Calculated properties

Calculations on L10 AuCu (biaxial ε∥ = -1%, (001) plane) with PET-OMat-S (machine-learned potential) (remark: without LO-TO splitting) yield a maximum zone-center phonon frequency (no LO-TO splitting) of 189 cm^-1.
With DFT (LDA), we obtain for orthorhombic YScAlN3 in #44 (remark: doubtful) an average electron effective mass of 0.28 m_e.
With HSE06@PBE, we obtain for monoclinic In6Se7 in #11 (remark: doubtful: the step to a band edge, which was taken from another method's bands, may not hold here) a theoretical Eg of 0.55 eV. As measured, In6Se7 (P21/m) has a band gap of 0.34 eV (monoclinic, In6Te7 type, indirect).
With DFT (PBEsol), we obtain for rhombohedral BAlAsSb in #160 a mass per unit volume of 4.745 g/cm³, a mean nearest-neighbour distance of 2.226 Å, an a-axis length of 3.839 Å, a lattice constant c of 19.29 Å and a mean B-site bond distance (CN = 4) of 2.273 Å.
Calculations on monoclinic ordered CuIn0.5Al0.5O2 in #12 with vdW-DF-cx yield an average electron effective mass of 0.48 m_e.
Calculations on RbPbI2Br in P4/mmm (at 4 GPa) with PET-OMAD-S (machine-learned potential) yield a lowest ω_opt(Γ) (< 0 if imaginary) of -34.73 cm^-1.
With DFT (PBEsol), we obtain for cubic zinc telluride (biaxial ε∥ = +0.5%, (001) plane) a volume per atom of 27.9 Å³/atom. In experiments on unstrained ZnTe (F-43m), the volume is 28.22 Å³/atom (diffraction).
With DFT (PBEsol), we obtain for tetragonal Hf3SnS8 in #121 an average electron effective mass of 0.54 m_e.